Calculated properties

| compound | space group | system | theory | remark | result | experimental value |
|---|---|---|---|---|---|---|
| rhombohedral Bi4Te3 | R-3m, no. 166 | - | HISS+SOC | - | computed E_g 0.0 eV | - |
| tetragonal Mg3Sc4Ti | P4/mmm, no. 123 | - | PET-OMat-S (machine-learned potential) | - | lowest optical-branch frequency at the BZ center (negative for an imaginary mode) 70.54 cm⁻¹ | - |
| α-GeTe | R3m | -0.5% uniaxial strain along [1-100] | DFT-LDA | - | lowest optical-branch frequency at the BZ center (negative for an imaginary mode) 84.48 cm⁻¹ | - |
| triclinic MgGaAlSe2STe | P1, no. 1 | - | HSE06 hybrid DFT | - | atomic volume 27 Å3/atom | - |
| trigonal K2CuIrH6 | P-3m1, no. 164 | under biaxial strain of +1% in the (0001) plane | PBEsol+SOC | without LO-TO splitting | ω_max(Γ) 1940 cm⁻¹ | - |
| tetragonal Pd2AuAl3 | P4/mmm, no. 123 | - | optB88-vdW | - | density of states within about 0.2 eV of the Fermi energy 0.257 states/eV per atom | - |
| cubic GaTaO4 | F-43m, no. 216 | - | HSE06 hybrid DFT | - | computed E_g 6.4 eV | GaTaO4 (P2/c): band gap 4.61 eV (powder, diffuse reflectance) |
| orthorhombic ordered RbLiTe0.5Se0.5 | Imma, no. 74 | uniaxial strain ε = -1% along [001] | mBEEF | - | elastic strain energy 0.273 meV atom⁻¹; uniaxial normal stress (compression negative) -0.220 GPa | - |
| tetragonal BeCu2SiS4 | I-42m, no. 121 | - | DFT (PBEsol) | - | G_Hill 43.04 GPa; Young's modulus E in the Hill approximation 112.4 GPa; C11 132.2 GPa; C12 76.82 GPa; C13 78.40 GPa | - |
| trigonal CsIrS2 | P-3m1, no. 164 | - | optB86b-vdW | - | computed E_g^dir 1.400 eV | - |
| Sr3GeO | Imma | - | r2SCAN meta-GGA | - | reciprocal of the direction-averaged inverse hole effective mass 0.130 m_0 | - |
| tetragonal TiTa2Cr | P4/mmm, no. 123 | - | MS1 | - | density of states within about 0.2 eV of the Fermi energy 1.294 states/eV per atom; avg. Fermi velocity v_F 3.551 10⁵ m/s | - |
| trigonal WNb2S2Se4 | P3m1, no. 156 | - | rVV10 | - | C33 52.84 GPa; C44 15.00 GPa; Poisson's ratio ν_H in the Hill approximation 0.241 | - |
| delafossite CuInO2 | R-3m, no. 166 | uniaxial strain ε = -1.5% along [11-20] | MACE-MPA-0 (machine-learned potential) | - | lowest optical-branch frequency at the BZ center (negative for an imaginary mode) 111.7 cm⁻¹ | - |
| monoclinic Na2YBiTeSe3 | Pm, no. 6 | - | r²SCAN+D3(BJ)-ATM | - | atomic volume 27 Å3/atom | - |
| orthorhombic TaNbMo | Imma, no. 74 | in the unit cell of ZrNbMo | r²SCAN+SOC | - | computed E_g 0.0 eV | - |